DFT results

According to PET-OMAD-S (machine-learned potential), InGaAlP₃ [Cm, monoclinic] has a volume of 21.8 Å³ per atom.
At the GGA-PBE level, tetragonal zirconium oxysulfide [P4/nmm, tetragonal] shows a volume of 13.9 Å³ per atom. Experiment gives ZrOS (P213) a volume of 15.40 Å³/atom (diffraction).
At the GGA-PBEsol level, CaCu5-type YNi₅ shows a volume of 13.0 Å³ per atom. When it is measured, the volume is 13.58 Å³/atom (diffraction).
At the GGA-PBEsol level, TiRuO₄ [Cmmm, orthorhombic] shows a volume of 10.4 Å³ per atom.
According to MEAM (force field), aluminum nitride (AlN) has a volume of 10.4 Å³ per atom. In the lab, it shows a volume of 10.43 Å³/atom (diffraction).
At the PET-MAD-S 1.6 (machine-learned potential) level, orthorhombic palladium monogermanide shows a volume of 16.2 Å³ per atom. In experiments on it, the volume is 15.75 Å³/atom (diffraction).
According to GGA-PBEsol, FeRu [C2/m, monoclinic] has a volume of 11.7 Å³ per atom.
According to rSCAN, InGaS3 [R3c] has a volume of 20.2 Å³ per atom.